DFT results

| crystal | symmetry | case | functional | remark | result | observed |
|---|---|---|---|---|---|---|
| tetragonal ScPtAu2 | P4/mmm | at the lattice parameters of ScPtPd2 | r²SCAN-L | - | density of electronic states g(E) within roughly 0.2 eV on either side of the Fermi level 0.819 states/eV per atom; average vF 3.031 10⁵ m/s | - |
| tetragonal K2CuAuCl6 | I4/mmm | under biaxial strain of +1.5% in the (001) plane | DFT-PBEsol | - | atomic volume 25.6 Å^3/atom | - |
| triclinic Zn3P2O8 | P-1 | -2.25% strain applied along the [010] axis | evGW0@PBEsol | doubtful: the pseudopotential, basis or grid may have caused an error | calculated min. direct gap 6.459 eV | - |
| MgSc2Ir | P4/mmm | +1% biaxial strain in the (110) plane | vdW-DF-C09 | - | atomic volume 20.1 Å^3/atom | - |
| tetragonal Co2TiSi2 | I4/mmm | - | DFT (LDA) | - | E_f -0.73 eV/atom | - |
| C5H10F6N2O4Se2 | P21/c | on the lattice of C5H10F6N2O4S2 | HSE06+D3(BJ) | - | calculated min. direct gap 5.579 eV | - |
| monoclinic C3H9ClSi | P21/m | pressurized to 1 GPa | r²SCAN+rVV10 | doubtful | hole effective mass (harmonic mean over directions) 1.687 m₀ | - |
| KNbO3 | P4mm | +1.8% shear strain between [110] and [001] | DFT-HSE06 | - | mean nearest-neighbor separation 2.048 angstrom; minimum first-shell coordination distance d_min of O 1.827 angstrom; longest O–X distance (X = first-shell neighbor) 2.065 angstrom | - |
| rhombohedral Cd6HgS7 | R3m | - | Stillinger-Weber (force field) | - | bulk modulus K 62 GPa | - |
| cubic Xe (xenon) | Fm-3m | pressurized to 2 GPa | PBEsol+D3 | - | atomic volume 44.2 Å^3/atom | - |
| orthorhombic Mo5Ge | Cmmm | - | BEEF-vdW | doubtful: the average over energy may be far from the value at the Fermi level itself, and can even change the other way | density of electronic states g(E) within roughly 0.2 eV on either side of the Fermi level 0.874 states/eV per atom | - |
| B20 chromium monogermanide | P213 | +1.5% strain along [111], no Poisson relaxation | DFT-HSE06 | - | magnetization M 1.51 μB per atom | - |
| TaS2 (tantalum disulphide) | - | sheet | DFT-r2SCAN | without LO-TO splitting | ω_max(Γ) 374 1/cm | - |
| monoclinic CdMnTe2 | Cm | under biaxial strain of +2% in the (001) plane | mBJ | - | calculated band gap Eg 1.75 eV | unstrained CdMnTe2 (alloy, F-43m): band gap = 2.2 eV (293 K, optical absorption edge) |
| Ba2CuPd3Zn4 | C222 | +2% uniaxial strain along [100], other dimensions held | DFT-HSE06 | - | density of electronic states g(E) within roughly 0.2 eV on either side of the Fermi level 0.368 states/eV per atom; strain energy per atom 1.739 meV atom⁻¹; σ (uniaxial, tension positive) 1.251 GPa | - |
| tetragonal ordered HgSn0.5Si0.5As2 | I-42m | - | DFT-PBEsol | - | density of electronic states g(E) within roughly 0.2 eV on either side of the Fermi level 0.147 states/eV per atom | - |
| MgHgS2 | P21/m | - | HLE16 | - | calculated band gap Eg 2.34 eV | - |
| monoclinic Y2Cr2CSi2 | C2/m | - | DFT-PBEsol | - | E_f -0.62 eV/atom | - |
| Ni2Cu7 | P-31m | - | BLYP | doubtful: it includes the strain energy of another functional's geometry | E_f 0.06 eV/atom | - |
| cubic ZrPt3 | - | - | DFT-PBEsol | - | elastic stiffness coefficient c44 138.3 GPa; ν (Hill average) 0.295; longitudinal sound velocity vl (polycrystalline) 4.830 km s⁻¹; vt (polycrystal) 2.603 km s⁻¹; Debye temperature from elastic wave velocities 343.6 K | - |
| tetragonal Sc2FeGaC | P4/mmm | - | DFT-r2SCAN | - | density of electronic states g(E) within roughly 0.2 eV on either side of the Fermi level 0.590 states/eV per atom | - |
| tetragonal Pt3AuPd2Cu6 | I4mm | under biaxial strain of +1.5% in the (100) plane | PET-OMat-S (machine-learned potential) | - | atomic volume 14.1 Å^3/atom | - |
| wurtzite beryllium monoxide | P63mc | -2.4% strain applied along the [1-100] axis | PET-OMat-S (machine-learned potential) | - | strain energy per atom 4.730 meV atom⁻¹; σ (uniaxial, tension positive) -8.941 GPa | - |
| In2Se | Fmm2 | at 4.5 GPa | DFT-PBEsol | - | density of electronic states g(E) within roughly 0.2 eV on either side of the Fermi level 0.271 states/eV per atom; average vF 10.46 10⁵ m/s | - |